Crystal & Symmetry & Case & Theory & Remark & Result & experiment \\
\hline
rhombohedral Ga2 Se1 Te1 & R3m, no. 160 & isolated sheet, 3-layer stack & WC & - & calculated band-gap energy 0.55 eV & GaTe0.5Se0.5 (alloy, monoclinic, C2/m): band gap = 1.8 eV (nanostructure, photoluminescence) \\
orthorhombic Cu3 Se2 & Cmm2, no. 35 & Br dopant on a Se site (Br$_{Se}$) (8-fold site), substitution level 1/12 & PET-OMAD-S (machine-learned potential) & - & substitution energy E$_{sub}$ 0.11 eV & - \\
rhombohedral Mn1 S1 & R-3m, no. 166 & neutral Mn vacancy (V$_{Mn}$), 28-atom supercell & GGA-PBEsol & doubtful: the moment doesn't fit the electron count, so bands are partly filled on this k-mesh & calculated maximum bandgap in the neighbourhood of the Fermi energy 0.350 eV; calculated energy gap between occupied and unoccupied states 0.000 eV & - \\
rhombohedral Al2 As1 Sb1 & R3m, no. 160 & (11-20) slab, film 10.6 angstroms in thickness & GGA-PBE & - & average nearest-neighbor distance 2.522 Å; z$_{max}$ − z$_{min}$ of the slab's atomic positions 9.297 Å; minimum distance between any two atoms 2.447 Å & - \\
YAl7N8 & Cmmm & C substituting for N (site 2 of 3), 6.25% C & GGA-PBEsol & doubtful: the moment doesn't fit the electron count, so bands are partly filled on this k-mesh & net magnetic moment of the simulation cell (spin only) 0.741 Bohr magnetons; maximum local spin moment 0.179 Bohr magnetons & - \\
Si5C & I-4m2 & (100) surface, 3.6 Å film, hydrogen-capped & GGA-PBEsol & - & ionization energy 4.31 eV & - \\
tetragonal Mo1 N1 Ta1 & P4/nmm, no. 129 & (100) slab, film 7.7 angstroms in thickness & optB88-vdW & - & workfunction 4.26 eV & - \\
orthorhombic S4 Sn1 Ti1 & Imma, no. 74 & (110) slab, film 7.5 angstroms in thickness & DFT-LDA & - & γ$_{surf}$ 0.48 J/m^2 & - \\